Calculated properties

AlGaN₂ (R3̄m, no. 166) by PET-OMAD-S+D3(BJ) (machine-learned potential) => cell volume per atom 8.7 A^3/atom
Sr₃MgV₂O₉ (P3̄m1, no. 164) by PBE+U => cell volume per atom 12.1 A^3/atom
CaO₂ (I4/mmm, no. 139) by SCAN => calculated minimum direct band gap 3.713 eV
Zr₄Ni₅Pt₃Sn₄ (P4̄3m, no. 215) by vdW-DF2 => DOS within ~0.4 eV of E_F 0.642 states/eV per atom
Pt₂Pd₃Cu (P4/mmm, no. 123), under uniaxial strain of +0.8% in the [100] direction by HSE06 => DOS within ~0.2 eV of E_F 0.918 states/eV per atom
Ti₄Te₅S₃ (Cm, no. 8) by r2SCAN+D3(BJ) => density ρ 5.219 g cm⁻³, average nearest-neighbor distance 2.550 Å, a-axis length 12.52 Å, b-axis lattice constant 7.163 Å, lattice parameter c 6.572 Å, angle β between the conventional lattice vectors a and c 92.61 deg
NiFe₃O₆ (Cmmm, no. 65), under uniaxial strain of -1.5% in the [001] direction by PBEsol (remark: doubtful) => cell volume per atom 9.3 A^3/atom
C₆H₈Al₂O₄ (P1̄, no. 2), at 3 GPa by rVV10 => cell volume per atom 8.8 A^3/atom
Ta₃FeCo₇Sn (R3m, no. 160), at 12 GPa by PBEsol => cell volume per atom 11.9 A^3/atom
InGaSTe (Ima2, no. 46) by MGGAC => orientationally averaged effective hole mass (harmonic average) 0.307 m_0
alpha-CF₄ (C2/c, no. 15), at 1.5 GPa by LDA => effective mass of electrons 1.34 m_0
CCl3F3Ge (C2/m) by r2SCAN+rVV10+SOC => cell volume per atom 21.0 A^3/atom
Sc6AsP2Sb3 (C2/m), -1% biaxial strain in the (010) plane by HSE06 => calculated bandgap energy 0.00 eV
CaCu₂O₃ (Pmmn, no. 59), under uniaxial strain of +1.5% in the [100] direction by LAK => DOS within ~0.4 eV of E_F 0.281 states/eV per atom
V₂ReS₆ (Cm, no. 8), under uniaxial strain of -0.75% in the [010] direction by rVV10 => DOS within ~0.2 eV of E_F 0.467 states/eV per atom, strain energy 0.582 meV/atom, uniaxial stress σ (positive in tension) -1.363 GPa
Fe (Fm3̄m, no. 225), ↑↑↓↓ spin order by MS-B86bl (remark: doubtful) => cell volume per atom 10.9 A^3/atom [measured: Fe (Im-3m): volume = 11.78 Å³/atom (diffraction)]
C₅H₁₃N₃O₃ (P1̄, no. 2), (001) in-plane biaxial strain of +2%, no out-of-plane cell relaxation by r2SCAN+D3(BJ) => calculated minimum direct band gap 4.186 eV
Nb₂MnPd₉ (P4/mmm, no. 123) by HSE06 => net magnetic moment μ 0.44 Bohr magnetons per atom
Ge₅Si₂ (R3m, no. 160) by Tersoff (force field) => cell volume per atom 21.8 A^3/atom
LaTiNO₂ (Pmma, no. 51) by PBEsol => cell volume per atom 12.1 A^3/atom
Fe5Pb (P-3m1) by LDA => calculated bandgap energy 0.00 eV
MgSn3O4 (I4mm) by r2SCAN (remark: doubtful: it includes the strain energy of another functional's geometry) => ΔH_f -1.63 eV/atom
Sr2Ta2O7 (C2/m) by PBEsol => v_t (polycrystal) 2.145 km s⁻¹, θ_D from elastic constants 276.2 K
CuGaTe2 (Pm) by LDA => DOS within ~0.2 eV of E_F 0.076 states/eV per atom